First-principles data

r²SCAN run on trirutile Cr2WO6 finished: largest local magnetic moment (spin contribution) = 2.870 μ_B [experiment: ordered moment = 2.14 μB (for Cr, 4.2 K)]
PBE+U run on CaFeF5 (P21/c, monoclinic) finished: largest local magnetic moment (spin contribution) = 4.430 μ_B
PBE run on NiO (R-3m, rhombohedral) finished: largest local magnetic moment (spin contribution) = 1.362 μ_B [experiment: ordered moment = 1.8 μB (NaCl type, rhombohedrally distorted, for Ni)]
HSE06 run on MnNb2O6 (P42/mnm, tetragonal), same cell size and shape as MgNb2O6 finished: largest local magnetic moment (spin contribution) = 4.469 μ_B
PBE+U run on rhombohedral BiFeO3 finished: largest local magnetic moment (spin contribution) = 3.812 μ_B [experiment: ordered moment = 3.7 μB (perovskite, for Fe, neutron diffraction)]
AM05 run on MnSO4 (Cmcm, orthorhombic), moments aligned ferromagnetically finished: largest local magnetic moment (spin contribution) = 4.577 μ_B [experiment: MnSO4 (orthorhombic, Cmcm): ordered moment = 4.8 μB (for Mn, 4.2 K)]
LDA run on NdGeSi (Imma), -4.5% biaxial strain in the (001) plane, other dimensions held finished: largest local magnetic moment (spin contribution) = 3.218 μ_B
HSE06 run on CuCrO2 (C2/m), +0.5% biaxial strain in the (001) plane finished: largest local magnetic moment (spin contribution) = 2.877 μ_B [experiment: unstrained CuCrO2 (R-3m): ordered moment = 2.8 μB (single crystal, for Cr, 5 K, neutron diffraction)]
r²SCAN run on KNiW2O8 (P-3m1, trigonal) finished: largest local magnetic moment (spin contribution) = 1.990 μ_B
PBE run on τ-Ni20Al3B6 finished: largest local magnetic moment (spin contribution) = 0.000 μ_B
PBEsol run on CrSnF6 (R-3, rhombohedral), same cell size and shape as CuSnF6 (remark: doubtful) finished: largest local magnetic moment (spin contribution) = 2.816 μ_B
vdW-DF-cx run on Mn2P2S3Se3 (R3, rhombohedral) finished: largest local magnetic moment (spin contribution) = 4.291 μ_B [experiment: MnPS1.5Se1.5 (alloy, layered rhombohedral, MnPSe3 type, R-3): ordered moment = 4.37 μB (for Mn, 15 K, neutron magnetic PDF)]
PBE run on La3Cr2Ga7 (Cmmm, orthorhombic) finished: largest local magnetic moment (spin contribution) = 3.040 μ_B
PBE run on Nb4Fe2C (Fd-3m, cubic) finished: largest local magnetic moment (spin contribution) = 1.740 μ_B
PBE run on ZnCdCu2F8 (I422, tetragonal) finished: largest local magnetic moment (spin contribution) = 0.706 μ_B
PBEsol run on LiCrTiO4 (Imma), +2.4% biaxial strain in the (010) plane finished: largest local magnetic moment (spin contribution) = 2.620 μ_B, total energy per atom referenced to zero strain = 8.273 meV atom⁻¹, half-trace of the in-plane stress tensor (compression negative) = 5.795 GPa
r²SCAN run on Mn2O3 (R-3c), spins ferromagnetic finished: largest local magnetic moment (spin contribution) = 3.721 μ_B [experiment: Mn2O3 (Pbca): ordered moment = 4.2 μB (for Mn, 2 K, neutron powder diffraction)]
LAK run on CdMnO2 (R-3m) (remark: not the ground state) finished: largest local magnetic moment (spin contribution) = 4.509 μ_B
r²SCAN run on Cd3Co3B4O12 (R3, rhombohedral) finished: largest local magnetic moment (spin contribution) = 2.670 μ_B
PBE+U run on Sr6V3FeO14 (Amm2, orthorhombic) finished: largest local magnetic moment (spin contribution) = 4.260 μ_B
PBE+U run on CsMnTlO3 (Cmcm, orthorhombic) finished: largest local magnetic moment (spin contribution) = 2.990 μ_B
PBE+U run on Mn7Fe4CuO16 (C222) finished: largest local magnetic moment (spin contribution) = 4.530 μ_B
PBEsol run on Na2CoGeO4 (Pmn21), spins alternating (001) planes finished: largest local magnetic moment (spin contribution) = 2.416 μ_B, E − E(FM start) = 1.83 meV per Co atom [experiment: Na2CoGeO4 (phase not stated): ordered moment = 3 μB (for Co, 1.2 K)]
PBE+U run on InCr2SbO8 (C2/c, monoclinic) finished: largest local magnetic moment (spin contribution) = 2.230 μ_B
PBE run on Cs2MnS2 (Ibam, orthorhombic) finished: largest local magnetic moment (spin contribution) = 4.692 μ_B
PBEsol run on scheelite-type KRuO4, +3% (110) biaxial strain finished: largest local magnetic moment (spin contribution) = 0.358 μ_B, half-trace of the in-plane stress tensor (compression negative) = 1.069 GPa [experiment: unstrained KRuO4 (I41/a): ordered moment = 0.57 μB (for Ru, 3.5 K, neutron powder diffraction)]
LDA run on La2TiFeO6 (P4/mmm, tetragonal) (remark: doubtful) finished: largest local magnetic moment (spin contribution) = 0.837 μ_B
r²SCAN run on Li3CrAl2O6 (P21/c) finished: largest local magnetic moment (spin contribution) = 2.880 μ_B
PBEsol run on Fe3Co2O5 (R-3m), -1.5% uniaxial strain along [0001] finished: largest local magnetic moment (spin contribution) = 3.479 μ_B
r²SCAN run on CsNi2F6 (Fd-3m, cubic) finished: largest local magnetic moment (spin contribution) = 1.410 μ_B
PBE+U run on Cr7MnO12 (R-3, rhombohedral) finished: largest local magnetic moment (spin contribution) = 4.570 μ_B
vdW-DF-cx run on Li2IrO3 (C2/m, monoclinic), +1% uniaxial strain parallel to [001] finished: largest local magnetic moment (spin contribution) = 0.544 μ_B, total energy per atom referenced to zero strain = 0.198 meV atom⁻¹, stress along the uniaxial loading direction (positive for tension) = 0.523 GPa [experiment: Li2IrO3 (Fddd): ordered moment = 0.47 μB (for Ir, for a moment that rotates on an ellipse, at 5.6 K, by neutron diffraction, on a powder)]